{"formula": "Rb₂CaZn₂Se₃S", "sg": "Cm, no. 8", "xc": "DFT-PBEsol", "volume per atom [Å^3/atom]": 26.5}
{"formula": "TiNb₂Si₃Ge₃", "sg": "C2, no. 5", "xc": "HSE03", "volume per atom [Å^3/atom]": 15.1}
{"formula": "CaAuZn₂", "sg": "Cmcm, no. 63", "xc": "PET-MAD-S 1.6 (machine-learned potential)", "volume per atom [Å^3/atom]": 19.5}
{"formula": "VRh₂Ga", "sg": "P4/mmm, no. 123", "xc": "PET-OMat-S (machine-learned potential)", "volume per atom [Å^3/atom]": 13.9}
{"formula": "CoPt3", "sg": "Pm-3m", "measured": "volume 14.06 Å³/atom (diffraction)", "xc": "DFT-r2SCAN", "volume per atom [Å^3/atom]": 14.5}
{"formula": "Ti₈FeCo₃In₄", "sg": "P1, no. 1", "xc": "DFT-r2SCAN", "volume per atom [Å^3/atom]": 16.7}
{"formula": "Gd₂BiO₂", "sg": "Fmmm, no. 69", "xc": "DFT-PBEsol", "volume per atom [Å^3/atom]": 20.2}
{"formula": "TaWCo₃", "sg": "Cc, no. 9", "xc": "DFT-r2SCAN", "volume per atom [Å^3/atom]": 12.7}
{"formula": "SrLa₄", "sg": "I4/mmm, no. 139", "xc": "DFT-r2SCAN", "volume per atom [Å^3/atom]": 40.4}
{"formula": "CoPtB2", "sg": "C2/m", "xc": "SG4", "volume per atom [Å^3/atom]": 9.1}
{"formula": "Ca2PdPtAu2Al4", "sg": "Amm2", "xc": "DFT-r2SCAN", "volume per atom [Å^3/atom]": 19.6}
{"formula": "Pd₃Ag₄", "sg": "Immm, no. 71", "xc": "PET-MAD-S 1.6 (machine-learned potential)", "volume per atom [Å^3/atom]": 16.3}